Task: estimate the MACE-MPA-0+D3(BJ) (machine-learned potential) result for rhombohedral MoS2.
Answer: mean atomic volume 17.5 Å³/atom
Measurements on it find a volume of 17.73 Å³/atom (diffraction).

Task: estimate the Stillinger-Weber (force field) result for Zn5Se2Te3 (Cm).
Answer: mean atomic volume 26.1 Å³/atom

Q: What does revPBE give for TaGe (F-43m) (remark: without LO-TO splitting)?
A: The highest optical phonon frequency at Γ is 241 1/cm.

Q: What does DFT (PBEsol) give for PtRu3 (P-6m2) ((0001)-plane biaxial strain: -0.5%)?
A: The calculated band-gap energy is 0.00 eV.

Q: What does DFT-LDA give for BiMn2SrO6 (I4mm) (spin polarisation off)?
A: The calculated band-gap energy is 0.00 eV.

Q: What does DFT (PBEsol) give for Al2NiTi (Fm-3m) (under 4.5 GPa) (remark: doubtful)?
A: The magnetic moment is 0.04 μ_B/atom.

Task: estimate the PBE+D3(BJ) result for MoNb3S8 (Cm) ((100)-plane biaxial strain: -2.4%).
Answer: mean density of states in a window of roughly ±0.4 eV centred on E_F 0.502 states/eV per atom, E_strained − E_unstrained 17.76 meV per atom and average in-plane normal stress (+ tensile, − compressive) -6.510 GPa

Task: estimate the PBE+D3 result for CdZn3O4 (Cm) (+2% biaxial strain in the (100) plane).
Answer: m_e* 0.09 m_0

Task: estimate the DFT-LDA result for MnCrP2S6 (C2) ((001)-plane biaxial strain: +1.5%).
Answer: largest single-site spin moment (m_max) 3.786 μB

Q: What does optB88-vdW give for IrNiSi2 (Pmm2) (+1% biaxial strain in the (001) plane)?
A: The mean density of states in a window of roughly ±0.2 eV centred on E_F is 0.287 states/eV per atom and the average Fermi velocity is 5.430 10⁵ m/s.

Q: What does DFT (PBEsol) give for TaFeBa2O6 (P4/mmm)?
A: The formation energy is -2.62 eV per atom.

Q: What does SCAN give for Zr4HfN5 (Immm)?
A: The mean density of states in a window of roughly ±0.2 eV centred on E_F is 0.306 states/eV per atom.